{"formula": "(11-20)-oriented AgCo surface", "sg": "No. 166", "case": "5.4 Å film", "xc": "DFT (PBE)", "calculated energy gap [eV]": 0.00}
{"formula": "PbMgLi2", "sg": "No. 225", "case": "neutral V_{Li} defect, 32-atom cell", "xc": "r2SCAN meta-GGA", "average outward breathing displacement of the defect's nearest neighbours [Å]": -0.216, "maximum host-atom displacement Δr_max [Å]": 0.439}
{"formula": "GaInS2", "sg": "No. 187", "case": "neutral V_{S} defect (next to 3 In), 32-atom cell, from the pure elements", "xc": "PBE+D3(BJ)", "E_f [eV]": 2.06}
{"formula": "YSc4N5", "sg": "C2/m", "case": "(100) surface, 13.9 Å film", "xc": "DFT (PBEsol)", "IP [eV]": 3.85}
{"formula": "ReMo2WS8", "sg": "No. 6", "case": "free-standing 2D crystal, 1 layer", "xc": "PBE+D3(BJ)", "electronic density of states near the Fermi level (within about 0.2 eV) [states/eV per atom]": 0.400}
{"formula": "MnLiS2", "sg": "No. 166", "xc": "DFT (PBE)", "remark": "not the ground state", "length of lattice vector a [Å]": 3.529, "c-axis length [Å]": 18.09, "D_calc [g/cc]": 3.217, "average nearest-neighbor distance ⟨d_NN⟩ [Å]": 2.497, "minimum distance between any two atoms [Å]": 2.456}
{"formula": "SiGe", "sg": "No. 25", "case": "neutral V_{Si} defect (next to 3 Ge and 1 Si), 32-atom cell, Ge-rich", "xc": "AM05", "remark": "doubtful: it includes the strain energy of another functional's geometry", "E_f [eV]": 3.21}
{"formula": "(001)-oriented PtCeSi2 surface", "sg": "No. 63", "case": "4.2 Å film", "xc": "DFT (PBE)", "remark": "doubtful", "electronic density of states near the Fermi level (within about 0.2 eV) [states/eV per atom]": 2.062}
{"formula": "InTlTe5", "sg": "No. 82", "xc": "HSEsol", "calculated largest spacing between adjacent energy levels near the Fermi level [eV]": 0.752, "calculated highest occupied to lowest unoccupied eigenvalue gap [eV]": 0.752}
{"formula": "Ag6Sc3Na3As4P2", "sg": "No. 150", "xc": "DFT (PBE)", "length of lattice vector a [Å]": 6.906, "c-axis length [Å]": 8.548}
{"formula": "NaAgSc2Te2Se2", "sg": "P4/mmm", "case": "Ni substituting for Ag, 1 in 4", "xc": "DFT (PBE)", "electronic density of states near the Fermi level (within about 0.4 eV) [states/eV per atom]": 0.311, "spin polarization around the Fermi energy [%]": 1.59, "net spin magnetisation per cell [Bohr magnetons]": 1.501, "largest local spin magnetic moment μ_spin [Bohr magnetons]": 0.843}
{"formula": "Cu3BrI2", "sg": "Imm2", "case": "(100) surface, 4.2 Å film", "xc": "DFT (PBE)", "CBM depth below vacuum [eV]": 2.89}
{"formula": "half-Heusler SnAuSc", "xc": "DFT (PBEsol)", "average volume per atom [Å^3/atom]": 22.1, "lab value": "volume = 22.04 Å³/atom (diffraction)"}
{"formula": "NbBiSr2O6", "sg": "No. 87", "xc": "DFT (PBEsol)", "m_h* (harmonic average over directions) [m_0]": 0.424, "maximum zone-centre vibrational frequency of the computational cell [cm^-1]": 752.7}
{"formula": "TiZrSe2Te2", "sg": "No. 6", "xc": "SevenNet-0 (machine-learned potential)", "remark": "doubtful: it includes the strain energy of another functional's geometry", "E_form [eV/atom]": -1.01}
{"formula": "Al3Ga2InN6", "sg": "No. 1", "xc": "r2SCAN meta-GGA", "length of lattice vector a [Å]": 3.191, "b-axis length [Å]": 5.193, "c-axis length [Å]": 8.498}
{"formula": "WNbS3Se", "sg": "No. 156", "case": "neutral W_{Se} defect, 24-atom cell, from the pure elements", "xc": "DFT (PBE)", "remark": "doubtful: it includes the strain energy of another functional's geometry", "E_f [eV]": 4.51}
{"formula": "CdPbTe2", "case": "neutral Te_{Cd} defect in a sheet, 36-atom cell", "xc": "DFT (PBE)", "remark": "doubtful", "work function Φ [eV]": 2.70}
{"formula": "cotunnite-type calcium hydride", "sg": "No. 62", "xc": "DFT (PBE)", "calculated lowest direct bandgap [eV]": 3.749}
{"formula": "Hf2SSe2Te", "sg": "No. 156", "case": "neutral Se_{Te} defect, 24-atom cell, from the pure elements", "xc": "PBE+D3(BJ)", "E_f [eV]": -0.78}
{"formula": "rh-indium oxide", "xc": "DFT (PBE)", "remark": "doubtful: it includes the strain energy of another functional's geometry", "E_form [eV/atom]": -1.49, "lab value": "formation enthalpy = -925.92 kJ/mol (α, 298 K)"}
{"formula": "VHfS4", "sg": "No. 10", "xc": "PBE+D3(BJ)", "length of lattice vector a [Å]": 5.583, "b-axis length [Å]": 3.416, "c-axis length [Å]": 5.934, "D_calc [g/cc]": 5.249, "average nearest-neighbor distance ⟨d_NN⟩ [Å]": 2.416, "lattice parameter β (conventional cell) [degrees]": 90.13}
{"formula": "(11-20)-oriented zinc silicon nitride surface", "sg": "No. 156", "case": "4.6 Å film", "xc": "RPBE", "calculated lowest direct bandgap [eV]": 1.190}
{"formula": "germanium phosphide", "case": "free-standing 2D crystal", "xc": "PBE+D3", "IP [eV]": 5.87}
{"formula": "Al4CuRu", "sg": "No. 166", "xc": "SevenNet-l3i5 (machine-learned potential)", "lowest ω_opt(Γ) (< 0 if imaginary) [cm^-1]": 58.64}
{"formula": "Mg2GeSiN4", "sg": "No. 4", "case": "Bi_{Mg} defect (site 1 of 2), 1 in 8", "xc": "HSE06@PBE", "calculated largest spacing between adjacent energy levels near the Fermi level [eV]": 1.346, "calculated highest occupied to lowest unoccupied eigenvalue gap [eV]": 0.993, "net spin magnetisation per cell [Bohr magnetons]": 1, "largest local spin magnetic moment μ_spin [Bohr magnetons]": 0.237}
{"formula": "Al4P3As", "sg": "No. 160", "xc": "HSE06 hybrid DFT", "calculated largest spacing between adjacent energy levels near the Fermi level [eV]": 2.033, "calculated highest occupied to lowest unoccupied eigenvalue gap [eV]": 2.033}
{"formula": "(11-20)-oriented Pb3SSeTe surface", "sg": "No. 156", "case": "4.3 Å film", "xc": "HSE06@PBE", "calculated lowest direct bandgap [eV]": 2.093}
{"formula": "Mo2Ti2CN", "sg": "No. 119", "xc": "PET-OMAD-S (machine-learned potential)", "lowest ω_opt(Γ) (< 0 if imaginary) [cm^-1]": 133.4}
{"formula": "zinc germanium nitride", "sg": "No. 160", "xc": "DFT (PBEsol)", "remark": "without LO-TO splitting", "maximum zone-center phonon frequency (no LO-TO splitting) [cm^-1]": 780, "lab value": "ZnGeN2 (Pna21): highest zone-centre phonon = 785.9 cm⁻¹ (single crystal, polarized micro-Raman)"}
{"formula": "Zn4Cd2Se3Te3", "sg": "No. 156", "xc": "HSE06@PBE", "calculated largest spacing between adjacent energy levels near the Fermi level [eV]": 1.323, "calculated highest occupied to lowest unoccupied eigenvalue gap [eV]": 1.323}
{"formula": "(11-20)-oriented wurtzite aluminum arsenide surface", "sg": "No. 186", "case": "6.0 Å film", "xc": "DFT (PBEsol)", "CBM depth below vacuum [eV]": 4.53, "lab value": "AlAs (zincblende, F-43m): electron affinity = 3.5 eV (298 K)"}